Simulation summary

Task: estimate the revPBE result for CoLuC2 in Amm2.
Answer: unit cell dimension a 3.483 Å, b-axis length 4.494 Å and c lattice constant 5.970 Å
As measured, CoLuC2 (Amm2) has a = 3.423, b = 4.489, c = 5.992 Å (orthorhombic CeNiC2-type, 298 K, Amm2 setting, single crystal XRD, on the paper's own axes).

Q: What does r2SCAN+rVV10 give for B3 BeSe?
A: The ΔE_f is -0.9 eV per atom.